Calculated properties

Crystal; Space group; Theory; Remark; Magnetic moment [μB/atom]; measured
SrPd6Sn; P4/mmm, #123; r²SCAN; -; 0.00; -
Nb3Rh; Pm-3n, #223; GGA-PBE; -; 0.00; -
Tl2Cd3Cl8; R-3m, #166; r²SCAN+rVV10; -; 0.00; -
GeS; P-3m1, #164; r²SCAN+D4; -; 0.00; -
TiSnO3; R-3c; r²SCAN; -; 0.00; -
Na3VO4; I-43m; r²SCAN; -; 0.00; -
SrCaBe4As4; P-3m1; r²SCAN+rVV10; -; 0.00; -
HgV2O6; C2/m, #12; r²SCAN+rVV10; -; 0.00; -
LuOAt; C2/m, #12; HSE06+D3; -; 0.00; -
NiZrS2; P3m1, #156; r²SCAN; -; 0.00; -
Chevrel phase MgMo6S8; -; r²SCAN; -; 0.00; -
ScRh4Tl4; R-3m, #166; r²SCAN; -; 0.00; -
Mg2Nb3Si3; P6_3/mcm, #193; GGA-PBE; -; 0.00; -
AlAsO4; Cmmm; r²SCAN+rVV10; -; 0.00; -
CaYSi2; Pmn2_1, #31; r²SCAN; -; 0.00; -
Hf2HgC; P63/mmc; r²SCAN+rVV10; -; 0.00; -
ThSb2; P4/nmm, #129; r²SCAN+rVV10; -; 0.00; -
Ba3Nb8O13; Pmmm; r²SCAN+rVV10; the magnetic order is undecided; 0.02; -
La2TeS2; Immm, #71; r²SCAN+rVV10; -; 0.00; -
TiP; P6_3/mmc, #194; r²SCAN; -; 0.00; -
Ga2TeSe2; I4_1md, #109; HSE06+D3; -; 0.00; -
K4SnO4; P-1, #2; r²SCAN; -; 0.00; -
YZrOs4; P-3m1; GGA-PBE; -; 0.00; -
LiZnPS4; I-4; r²SCAN+rVV10; -; 0.00; -
PaZrSb; I4/mmm, #139; r²SCAN+rVV10; -; 0.00; -
HgIn; R-3m; GGA-PBE; -; 0.00; -
Mg2IrH7; Fm-3m; r²SCAN; -; 0.00; -
L21 Ni2HfGa; -; r²SCAN; -; 0.00; -
ScGa(PO4)2; I-4m2, #119; r²SCAN; -; 0.00; -
UPS; P4/nmm, #129; r²SCAN; the magnetic order is undecided; 0.85; saturation moment per atom = 0.3467 μB (5 K, spontaneous moment from easy-axis magnetisation)
Cd2P3Cl; C2/c; r²SCAN+rVV10; -; 0.00; -
phenakite-type Li2MoO4; -; r²SCAN; -; 0.00; -